CuKTe (space group P63/mmc) was studied in r2SCAN+rVV10, where its energy of formation equals -0.69 eV/atom.
InMgF3 (space group Pm-3m) was studied in r2SCAN+rVV10, where its volume equals 13.3 Å³/atom.
Within r2SCAN+rVV10, PbNi2Y2(041) (space group Cmmm) (spin polarisation off) is found to have a surface energy of 1.29 J/m2.
carbon dioxide (space group Pa-3) was studied in r²SCAN, where its net moment equals 0.00 μB/atom.
Within QSGW, RhKS2 (space group R-3m) is found to have a calculated band gap of 2.32 eV.
SnLa3B(310) (space group Pm-3m) was studied in r2SCAN+rVV10, where its surface energy equals 1.04 J/m2.
Within HSE (33% exact exchange) with charged-cell correction, a solid solution of 20 mol% GaAs in GaP, Be-doped at a level of 10^18.95 cm⁻³, after growth at 1000 °C with anion share 0.45 is found to have an acceptor level of 0.0355 eV.
Within PBE, CrIr3 (space group Pm-3m) is found to have a calculated band gap of 0.00 eV.
the S-bridged dimer HO–Si–S–Si(O)(O)–SH (strain ε = +0.5%) was studied in PBE, where its strain and crowding energy equals 0.86 eV per dimer and its ionisation energy equals 4.75 eV.
arsenic anhydride (space group C2/c) was studied in r²SCAN, where its volume equals 11.4 Å³/atom. Experimentally, As2O5 (P212121) has a volume of 12.07 Å³/atom (diffraction).
Within r²SCAN, Nb4VSn2Ge (space group I4/mcm) is found to have a volume of 17.8 Å³/atom.
Within r²SCAN, GaNaH2 (space group P3121) is found to have a net moment of 0.00 μB/atom.
Au3Sc4BaGe (space group P4/nmm) was studied in r²SCAN, where its volume equals 23.3 Å³/atom.
fcc thorium was studied in PBE, where its calculated band gap equals 0.00 eV. Measurements on it find a band gap of 0 eV (a metal, no gap).
ScRu4B4 (space group I41/acd) (compare: mixture) was studied in RPBE against the same mixture, where its energy in RPBE above the mixture of its competing phases equals 43 meV per atom.
Within r²SCAN, CoUSb2 (space group P4/nmm) is found to have a volume of 22.2 Å³/atom.